Calculated properties

PET-MAD-S 1.6 (machine-learned potential) run on Ti5WZn2 (space group I4/mmm, #139) (remark: without LO-TO splitting) finished: highest Γ-point phonon frequency = 262 cm-1
MACE-MPA-0 (machine-learned potential) run on Co4CrRh4 (space group Cm, #8) finished: S-wave velocity of the polycrystalline material = 3.379 km s⁻¹, elastic Debye temperature θ_D = 480.2 K
DFT-r2SCAN run on AlSr (space group R-3m, #166), (11-20) facet, 8.9-Å-thick slab finished: average nearest-neighbor distance ⟨d_NN⟩ = 2.980 Å, height difference between the highest and lowest nuclei in the film = 6.891 Å, shortest interatomic distance d_min = 2.552 Å
GW (G0W0@r²SCAN) run on γ-InSe (space group R3m), sheet, 3 layers finished: calculated band gap E_g = 1.91 eV; vs expt.: InSe (R3m): band gap 1.48 eV (nanostructure, 5 layers, 300 K, Photoluminescence)
PET-MAD-S 1.6 (machine-learned potential) run on Al6As5P (space group P-4m2, #115), neutral antisite As on the Al sublattice (AsAl) (site 2 of 3), 48-atom supercell, referenced to the pure elements finished: E_f = 2.43 eV
DFT-HSE06 run on Ga9Sr5 (space group C2/m, #12) finished: DOS within ~0.4 eV of E_F = 0.304 states/eV per atom
DFT-HSE06 run on Bi2O6Sr (space group P6_3/mcm, #193), (10-11) facet, 8.8-Å-thick slab finished: calculated minimum vertical band gap = 2.510 eV
DFT-r2SCAN run on TaN (space group I41md) finished: V/N = 10.8 Å³/atom; vs expt.: TaN (P6/mmm): volume 11.31 Å³/atom (diffraction)